Computed values

Crystal, Space group, Case, Theory, Remark, Result, experiment
barium cadmium hydride (Ba2CdH6), I4/mmm, -, LDA, -, calculated direct band gap 2.142 eV, -
Ge, P43212, -1.5% isotropic strain within the (100) plane, HSE06, -, unit-cell parameter c 6.957 Å; crystal density 5.984 g cm⁻³; average distance from each atom to its closest neighbor 2.460 Å; minimum first-shell distance around Ge 2.458 Å; largest Ge–ligand distance in the first coordination shell 2.497 Å; perpendicular strain ε_⊥ along the (100) normal 0.410 %, "Ge (γ, tP12, P43212): density = 5880 kg/m³ (metastable, decompressed from high pressure); unstrained Ge (γ, tP12, P41212): a = 5.93, c = 6.98 Å (metastable, decompressed from β-Ge)"
famatinite-type In3GaAs4, -, +3% uniaxial strain parallel to [001], r2SCAN, -, lattice parameter a 5.941 Å; unit-cell parameter c 12.34 Å; crystal density 5.444 g cm⁻³; average distance from each atom to its closest neighbor 2.545 Å; minimum first-shell distance around Ga 2.482 Å; largest Ga–ligand distance in the first coordination shell 2.482 Å, -
B4BiAsSb2, Amm2, +0.8% isotropic strain within the (001) plane, WC, -, calculated band-gap energy 0.39 eV, -
YInOSe2, P4/nmm, -, MACE-MPA-0 (machine-learned potential), -, bulk modulus 67 GPa, -
Hf5Mn4Ru intermetallic, P4/mmm, -, MACE-MPA-0 (machine-learned potential), without LO-TO splitting, top zone-centre optical mode 222 cm-1, -
scandium oxide (Sc2O), P-3m1, -, SCAN+rVV10, -, atomic volume 15.5 A^3/atom, -
MnFePtPd, Imm2, -, r2SCAN, -, "aggregate compressional wave velocity V_P 4.466 km/s; speed of sound (shear waves, polycrystal) 2.106 km/s; θ_D from the mean sound velocity 289.7 K", -
Co3Pt4Cu5 intermetallic, P3m1, -, PBEsol, -, atomic volume 12.7 A^3/atom, -
Cs5AuO2Te, P4/mmm, +0.75% uniaxial strain parallel to [001], PBEsol, doubtful, hole effective mass (harmonic mean over directions) 1.681 m₀, -
tin telluride (Sn2Te5), C2/m, -, HSE06, -, calculated direct band gap 0.909 eV, -
Sr3Tl intermetallic, P4/mmm, -, TM, doubtful, D(E) averaged from about 0.2 eV below to about 0.2 eV above E_F 1.002 states/eV per atom, -
PbCuAsS4, I-4, I-4 atomic arrangement with 100% mixed pairs, HSE06, -, calculated band-gap energy 2.15 eV, -
NpGa2, Fd-3m, -, HSEsol, -, D(E) averaged from about 0.2 eV below to about 0.2 eV above E_F 0.383 states/eV per atom; spin polarization near E_F -10.61 %; largest atomic spin magnetic moment 3.822 μB, "NpGa2 (P6/mmm): ordered moment = 2.39 μB (for Np, Mössbauer spectroscopy and magnetization)"
YNi4GaAl2 intermetallic, R-3m, -, PBEsol, -, D(E) averaged from about 0.2 eV below to about 0.2 eV above E_F 0.425 states/eV per atom; G_VRH 59.26 GPa; Young's modulus E in the Hill approximation 154.0 GPa; C11 236.2 GPa; C12 106.7 GPa; C13 83.43 GPa, -
Ba2Y2O5, P4/mmm, -, PBEsol, -, average electron effective mass 0.69 m₀, -
Mo3VSe8, Imm2, -, LDA, doubtful: it includes the strain energy of another functional's geometry, E_form -0.69 eV/atom, -
BaSiSb2O8, C2/m, on the lattice of BaSiP2O8, HSE06, -, calculated direct band gap 3.230 eV, -
Nd2Ru2Al2C, C2/m, -, PBEsol, -, atomic volume 18.5 A^3/atom, -
ScGe2InTe5, P3m1, -, optPBE-vdW, -, D(E) averaged from about 0.2 eV below to about 0.2 eV above E_F 0.165 states/eV per atom, -
AgCu2Al intermetallic, P4/mmm, -, PBEsol, -, E_form -0.10 eV/atom, -
36H-SiC, P3m1, -1.5% biaxial strain in the (0001) plane, DD-PBE0, -, calculated band-gap energy 2.65 eV, "unstrained SiC (4H, P63mc): band gap = 3.25 eV (300 K)"
rock-salt ScN, Fm-3m, +1.5% biaxial strain in the (110) plane, HSE06, -, calculated direct band gap 1.911 eV; energy relative to the unstrained structure 7.895 meV per atom; mean in-plane stress (negative in compression) 7.287 GPa, "unstrained ScN (rock-salt, Fm-3m): smallest direct gap = 2.1 eV"
InAl3AsSb3, R3m, -, LDA, -, atomic volume 28.5 A^3/atom, -